Calculated properties

## NaSr2SbO (space group Pmma)
r2SCAN meta-GGA results
density ρ: 4.47 g cm⁻³
energy relative to the most stable decomposition products: 28 meV/atom
cohesive energy (E_coh): 3.79 eV per atom

## orthorhombic Pb2NaSbTe4 (space group No. 65)
r2SCAN meta-GGA results
ε_∞: 18.26

## Hg4SbF5 (space group C2)
r²SCAN+rVV10 results
density ρ: 9.00 g cm⁻³
energy relative to the most stable decomposition products: 34 meV/atom

## monoclinic PtZnLa2O6 (space group No. 14)
r2SCAN meta-GGA results
Wigner coherence term as a fraction of the total lattice thermal conductivity at 300 K (r2SCAN, Boltzmann transport): 10 %
lattice thermal conductivity anisotropy κ_max/κ_min at 300 K (r2SCAN): 1.3
lattice thermal conductivity along the least conductive direction at 300 K (r2SCAN): 3.46 W/(m K)
mean relative phonon linewidth at 300 K (r2SCAN): 3.0 %
lattice contribution to the thermal conductivity at 300 K, maximized over direction (Boltzmann equation, r2SCAN functional): 4.47 W/(m K)
r2SCAN BTE mean free path Λ_50 at 50% thermal conductivity accumulation at 300 K: 34.2 nm

## Li3NbO4 (space group Pmmn)
HSE06 hybrid DFT results
heat of formation: -2.51 eV per atom

## triclinic ordered LiBr1.5Cl0.5O2 (space group No. 1)
derived from perturbation theory for the dielectric response (r²SCAN) results
difference between the in-plane principal refractive indices: 0.421

## CuAlSi2As4 (space group Pc)
r2SCAN meta-GGA results
volume: 21.1 Å³/atom

## orthorhombic SrLi2OBr2 (space group No. 36)
r2SCAN meta-GGA results
net spin moment: 0.00 μB/atom

## NaCl-type copper monochloride
r2SCAN meta-GGA results
volume: 16.4 Å³/atom
experiment: CuCl (P63mc): volume = 21.25 Å³/atom (diffraction)

## hexagonal CdNaSb (space group No. 186)
r²SCAN+rVV10 results
density ρ: 5.56 g cm⁻³
energy relative to the most stable decomposition products: -115 meV/atom
cohesive energy (E_coh): 2.19 eV per atom

## Cu2AgAu7AlO2 (space group R3m)
r²SCAN+rVV10 results
volume: 14.6 Å³/atom

## C-type lutetium disilicate
r2SCAN meta-GGA results
remark: without LO-TO splitting
top zone-centre optical mode: 1106 cm-1

## monoclinic ScCuTe2 (space group No. 11)
HSE06 hybrid DFT results
computed smallest direct band-gap energy E_g,dir: 0.80 eV
density ρ: 5.73 g cm⁻³
energy relative to the most stable decomposition products: -24 meV/atom

## rhombohedral Bi(HCO2)3 (space group No. 160)
HSE06 hybrid DFT results
computed smallest direct band-gap energy E_g,dir: 5.74 eV
computed band-gap energy (incl. SOC): 3.98 eV

## Mg3In5Al4C4 (space group P-3m1), wavelength: 633, thickness: 10
r²SCAN+rVV10 results
C*_ab: 4
planar-surface α_s: 25 %
light transmittance τ_v for a 10-nm-thick layer: 17 %
width of the hyperbolic energy window: 0.31 eV

## orthorhombic MgAc2Te7 (space group No. 65)
r²SCAN+rVV10 results
heat of formation: -1.18 eV per atom

## tetragonal InCdMg2 (space group No. 123)
phonons alone in r²SCAN, at 300 K results
electron MFP at 300 K from r²SCAN: 16.0 nm

## monoclinic Al7LiSi2N10 (space group No. 4)
r2SCAN meta-GGA results
computed smallest direct band-gap energy E_g,dir: 4.58 eV

## RbMg2InCl6 (space group P21/m)
HSE06+D3 results
volume: 24.0 Å³/atom

## NaYbIn4 (space group P-6m2)
GGA-PBE results
computed band gap: 0.00 eV

## orthorhombic ordered Ga0.5Al0.5 (space group No. 63)
r2SCAN meta-GGA results
net spin moment: 0.00 μB/atom

## cubic lanthanum trialuminide (space group No. 221)
r2SCAN meta-GGA results
density ρ: 4.17 g cm⁻³
energy relative to the most stable decomposition products: 188 meV/atom
cohesive energy (E_coh): 3.97 eV per atom
DOS at the Fermi level: 0.37 per eV per atom
experiment: LaAl3 (P63/mmc): density = 4.12 g/cm³ (X-ray density)

## rhombohedral PbPo6Te2 (space group No. 148)
r²SCAN, for the best-conducting or the mean polarisation results
lowest plasmon energy (best-conducting or mean polarization): 5.44 eV

## CaIn7Sn (space group P3m1)
r2SCAN meta-GGA results
net spin moment: 0.00 μB/atom

## monoclinic ordered Ga0.5Al0.5F2 (space group No. 11)
HSE06 hybrid DFT results
computed smallest direct band-gap energy E_g,dir: 4.36 eV

## triclinic iridium ditelluride (space group No. 2), spin-paired calculation
r²SCAN+rVV10 results
heat of formation: -0.31 eV per atom

## Ge2TeBr2 (space group R-3m), temperature: 600, doping: 20
a constant relaxation time in r²SCAN with spin-orbit coupling results
thermopower at 600 K for electron doping of 10²⁰ cm⁻³ within the constant scattering time approximation: -226 μV K⁻¹
CRTA Seebeck coefficient α at a p-type carrier density of 10²⁰ cm⁻³ and 600 K: 178 μV K⁻¹

## LiCuCN2 (space group Cmme)
TASK results
computed TASK lowest direct band gap minus fundamental band gap: 0.32 eV

## trigonal MgAgKTe2 (space group No. 156), temperature: 300
Boltzmann equation in PET-MAD, on a structure that the potential relaxed and DFT didn't results
direction-averaged lattice thermal conductivity at 300 K from the phonon BTE with a machine-learning interatomic potential: 0.99 W/(m K)
BTE-calculated κ_latt in the direction of easiest heat flow at 300 K (ML interatomic potential): 1.24 W/(m K)
LTC in the most thermally resistive direction at 300 K from the phonon Boltzmann equation with MLIP force constants: 0.48 W/(m K)
anisotropy factor κ_lat(max)/κ_lat(min) at T = 300 K from the BTE with MLIP force constants: 2.55
mean phonon thermal conductivity κ_ph at 300 K for isotopically pure material (Boltzmann transport, machine-learned force field): 1.00 W/(m K)
average phonon broadening relative to mode frequency at 300 K from the BTE with a machine-learning force field: 5.9 %

## chalcopyrite ZnSiAs2 (space group I-42d)
TASK results
computed TASK lowest direct band gap minus fundamental band gap: 0.00 eV

## SbOBr (space group Pnma)
r²SCAN+rVV10 results
volume: 23.5 Å³/atom

## rock-salt silver monochloride
an optimally tuned hybrid (PBE-based) results
SR exact-exchange weight from optimal tuning: 40.0 %
Wannier function spread (tuning orbital): 0.75 Å²